beta-Ge₃N₄; BEEF-vdW; formation enthalpy 0.05 eV/atom [experiment: Ge3N4 (phase not stated): formation enthalpy -65.3 kJ/mol (298 K)]
cubic Al20 La1 V2 (No. 227); RPBE; net spin moment 0.00 μB/atom
BaTiSi3O9 (P-6c2); PBE0; theoretical electronic band gap 5.86 eV
tetragonal Bi2 O2 Se1 (No. 139); GGA-PBE; unit-cell edge length a 3.928 Å; cell parameter along the c axis 12.414 Å [experiment: a = 3.89 Å (body-centred tetragonal layered, X-ray diffraction)]